Computed values

gallium(II) sulfide (R3̄m)
functional: optB86b-vdW
computed widest gap near the Fermi level: 1.613 eV
computed gap between filled and empty levels: 1.613 eV
measured: GaS (3-layer polytype, R-3m): band gap 2.55 eV (film, room-temperature photoluminescence)